Calculated properties

Calculations on IrNbSi (No. 216) with DFT-PBEsol (remark: doubtful) yield a static permittivity of 30.

Calculations on AlCoLiNb (No. 216) with SG4 (remark: doubtful) yield a static permittivity of 45.

Calculations on CsHSi (No. 11) with DFT-PBEsol (remark: doubtful) yield a static permittivity of 11.

With DFT-PBEsol, we obtain for CdI2O2Sr2 (No. 12) a static permittivity of 11.

Calculations on LaSeF (P63/mmc) (+2% biaxial strain in the (0001) plane, other dimensions held) with DFT-PBEsol yield a static permittivity of 22.

Calculations on alpha-lithium nitride ((0001)-plane biaxial strain: -2%) with AM05 (remark: doubtful) yield a static permittivity of 11. In experiments on unstrained Li3N (P6/mmm), the static permittivity is 10.5 (in the basal plane, infrared reflectivity).

Calculations on AlGaO3 (No. 160) with DFT-PBEsol yield a static permittivity of 13.

With DFT-PBEsol, we obtain for Fr2NiH4 (I4/mmm) (remark: doubtful) a static permittivity of 7.

With DFT-PBEsol, we obtain for Al2MgO6Pb (No. 146) a static permittivity of 14.

With DFT-PBEsol, we obtain for Mg2Cd3S4Se (I-4m2) a static permittivity of 8.

Calculations on rock-salt sodium fluoride (No. 225) ((001)-plane biaxial strain: -1.6%) with DFT-PBEsol yield a static permittivity of 5. Measurements on unstrained NaF (Fm-3m) find a static permittivity of 5.094 (300 K).

Calculations on InN4Sc3 (No. 221) ((001)-plane biaxial strain: -1%) with DFT-PBEsol (remark: doubtful) yield a static permittivity of 67.

Calculations on Y2O2Te (I4/mmm) (-1% biaxial strain in the (110) plane) with DFT (r2SCAN) yield a static permittivity of 22.

With DFT-PBEsol, we obtain for Mg3Cd2ZnS6 (P3m1) a static permittivity of 8.

Calculations on BrI3Mg4Te2 (No. 8) with r2SCAN+D3(BJ)-ATM yield a static permittivity of 10.

Calculations on Cs3I4Rb (No. 229) with DFT-PBEsol yield a static permittivity of 8.

With DFT (r2SCAN), we obtain for δ-vanadyl phosphate (ε_[001] = +2%, uniaxial) a static permittivity of 11.

Calculations on fluorite-type silica (No. 225) with DFT-PBEsol yield a static permittivity of 35. Experiment gives SiO2 (amorphous, fused silica) a static permittivity of 3.78.

Calculations on AgCdCsSe2 (No. 119) with DFT-PBEsol (remark: doubtful) yield a static permittivity of 14.

With N12, we obtain for BeNa2P2Sn (No. 156) a static permittivity of 14.

Calculations on 2H-copper gallium oxide (ε_[0001] = +1%, uniaxial) with DFT-PBEsol yield a static permittivity of 11.

With DFT-PBEsol, we obtain for lithium azide (No. 166) (+3.38% [0001]/[1-100] shear strain) a static permittivity of 9.

With DFT (r2SCAN), we obtain for cesium uranate (No. 139) ((001)-plane biaxial strain: +0.75%) a static permittivity of 13.

With DFT-PBEsol, we obtain for dolomite CaMgC2O6 (R-3) (-0.8% uniaxial strain along [11-20]) a static permittivity of 8. Measurements on unstrained CaMgC2O6 (dolomite, R-3) find a static permittivity of 6.8.